First-principles data

According to DFT (PBE), a neutral Sb vacancy in Al2SbAs [P-4m2] (32-atom cell) has a calculated widest band gap in the vicinity of the Fermi level of 0.477 eV and a calculated highest occupied to lowest unoccupied eigenvalue gap of 0.000 eV.
At the HSE06@PBE level, a neutral O interstitial in Se [P3121] (27-atom cell) shows a calculated widest band gap in the vicinity of the Fermi level of 0.966 eV and a calculated highest occupied to lowest unoccupied eigenvalue gap of 0.966 eV. Experiment gives undoped Se (P3121) a band gap of 1.85 eV (300 K).
At the vdW-DF-cx level, Zr at the Hf position in SnHfS₄ [P3̄m1] (1 of 4 replaced) shows a calculated widest band gap in the vicinity of the Fermi level of 0.909 eV and a calculated highest occupied to lowest unoccupied eigenvalue gap of 0.909 eV.
At the HSE06 hybrid DFT level, neutral Cu on the Al site in 2H-AlCuO₂ (supercell of 32 atoms) shows a calculated widest band gap in the vicinity of the Fermi level of 2.057 eV, a calculated highest occupied to lowest unoccupied eigenvalue gap of 0.684 eV and a max. atomic spin moment ms of 0.945 μB.
According to DFT (PBE), a neutral In vacancy in AlInN₂ [R3̄m] (supercell of 28 atoms) (remark: doubtful: the moment doesn't fit the electron count, so bands are partly filled on this k-mesh) has a calculated widest band gap in the vicinity of the Fermi level of 2.021 eV and a calculated highest occupied to lowest unoccupied eigenvalue gap of 0.000 eV. In the lab, Al0.5In0.5N (alloy, wurtzite, P63mc) shows an optical gap of 2.56 eV (film, sputtered on sapphire, degenerate n-type 10^20-10^21 cm-3, Burstein-Moss shifted).
At the HSE06@PBE level, a neutral S vacancy (site 4 of 4) in InKP₂S₇ [C2] (supercell of 33 atoms) shows a calculated widest band gap in the vicinity of the Fermi level of 3.017 eV and a calculated highest occupied to lowest unoccupied eigenvalue gap of 3.017 eV.
At the HSE06@PBE level, I substituting for Br in Na6O2BrCl [Fm-3m] (1 in 4) shows a calculated widest band gap in the vicinity of the Fermi level of 3.694 eV and a calculated highest occupied to lowest unoccupied eigenvalue gap of 3.694 eV.
At the HSE06 hybrid DFT level, SnGe₂Sb₆S₃Te₉ [Cm] shows a calculated widest band gap in the vicinity of the Fermi level of 0.202 eV and a calculated highest occupied to lowest unoccupied eigenvalue gap of 0.202 eV.
According to r2SCAN meta-GGA, NbTaLi₂S₆ [R3] has a calculated widest band gap in the vicinity of the Fermi level of 1.230 eV and a calculated highest occupied to lowest unoccupied eigenvalue gap of 1.230 eV.
At the HSE06@PBE level, AlGaO₃ [R32] shows a calculated widest band gap in the vicinity of the Fermi level of 5.850 eV and a calculated highest occupied to lowest unoccupied eigenvalue gap of 5.850 eV. In experiments on AlGaO3 (alloy, R-3c), the band gap is 6.45 eV (film, XPS energy-loss onset).
According to DFT-LDA, Pb at the In position in Al₂GaInP₄ [Pm] (1 of 4 replaced) has a calculated widest band gap in the vicinity of the Fermi level of 0.609 eV and a calculated highest occupied to lowest unoccupied eigenvalue gap of 0.000 eV.
At the r²SCANh level, ZrHf₂S₆ [P3̄m1] shows a calculated widest band gap in the vicinity of the Fermi level of 1.549 eV and a calculated highest occupied to lowest unoccupied eigenvalue gap of 1.549 eV.